First-principles data

Pb2TiTaO6 (space group P4/mmm) by PBEsol => calculated bandgap energy 0.0 eV
LaYNi4Si4 (space group Cmmm) by HISS => calculated bandgap energy 0.0 eV
ZrCo3B2 (space group P6/mmm) by HSE06 => calculated bandgap energy 0.0 eV
Ga2CrTeO8 (space group Cmmm), using the In2CrTeO8 cell parameters by r2SCAN => calculated bandgap energy 0.2 eV
SnSi3O8 (space group C2), biaxially strained by +4.5% in the (001) plane by HSE06@PBE (remark: doubtful: the cells may differ in a second way, such as a distortion that only some of them made, so their differences needn't come from the stated change) => calculated bandgap energy 5.5 eV
Cr2Te2BrI (space group Pmm2), nonmagnetic calculation by HSE06 => calculated bandgap energy 0.0 eV
Mo4Co3Ir3 (space group P3m1) by PBEsol+DMFT => calculated bandgap energy 0.0 eV
hexagonal lanthanum sesquioxide by WC => calculated bandgap energy 3.8 eV; vs expt.: band gap = 5.5 eV (optical edge)
AgZnBi (space group C2/m), under biaxial strain of +2.4% in the (010) plane, other dimensions fixed by HSE06 => calculated bandgap energy 0.0 eV
C2H4N2Se2 (space group P21/c), P = 2 GPa by DD-r²SCANH => calculated bandgap energy 3.3 eV
In2Al3AsBi4 (space group R3m) by HSE06 => calculated bandgap energy 0.0 eV
Li4Sr4Bi3Sb (space group I4mm), +1.5% [100] uniaxial strain by GW (G0W0@r²SCAN) => calculated bandgap energy 1.5 eV
TiGeSe (space group P4/nmm), +1% [100] uniaxial strain by LDA => calculated bandgap energy 0.0 eV
BaCa3Ge4O12 (space group Pm) by LC-ωPBE => calculated bandgap energy 8.6 eV
ZnAl2GeO6 (space group R3) by TASK => calculated bandgap energy 5.2 eV
Sr2MgH6 (space group P-3m1), -1% [11-20] uniaxial strain by HSE06 => calculated bandgap energy 3.7 eV
HfMoSn2S8 (space group C2/m), +0.8% biaxial strain in the (001) plane by r2SCAN => calculated bandgap energy 0.0 eV
Li2BaNb2O7 (space group I4/mmm) by HSE06 => calculated bandgap energy 3.0 eV
CrSn4C5 (space group P3m1) by HSE06 => calculated bandgap energy 0.0 eV
Mg2LiCd3Cu2 (space group C222) by HSE06 => calculated bandgap energy 0.0 eV
C18H10F6 (space group P-1) by HSE06+D3 => calculated bandgap energy 2.2 eV
Na3VSSe3 (space group R3m), using the Ag3VSSe3 cell parameters by HSE12s => calculated bandgap energy 2.6 eV
calcium iridate (CaIrO3) (space group P6322) by LDA => calculated bandgap energy 0.0 eV; vs expt.: CaIrO3 (post-perovskite, Cmcm): band gap = 0.34 eV (resistivity)
V4TiC5 (space group R-3m) by r2SCAN => calculated bandgap energy 0.0 eV
Au2HgSiSSe3 (space group Cm) by evGW@r²SCAN => calculated bandgap energy 1.2 eV
mercury(II) telluride (HgTe) (space group P63/mmc), P = 2 GPa by HISS (remark: doubtful: it relaxed to a cell whose proportions differ from the given one's by over 8%) => calculated bandgap energy 0.0 eV; vs expt.: HgTe (phase not stated) at ambient pressure: band gap = 0.0 eV (zero-gap material)
Pd6TeSe7 (space group Cm) by r²SCAN+rVV10 => calculated bandgap energy 0.0 eV
AuCu5Sn6 (space group C2/m), +6.75% shear deformation between [001] and [010] by PBEsol => calculated bandgap energy 0.0 eV
TiGaO3 (space group R3c) by PBEsol+DMFT => calculated bandgap energy 0.8 eV
MgHg2Zn3Te6 (space group Pmm2), P = 1 GPa by PBEsol+D3 => calculated bandgap energy 0.8 eV
Ti2Cu3 (space group Cmcm), +1.5% shear deformation between [001] and [100] by PBEsol => calculated bandgap energy 0.0 eV
MgHg3Se2Te2 (space group Cmmm) by r2SCAN => calculated bandgap energy 0.0 eV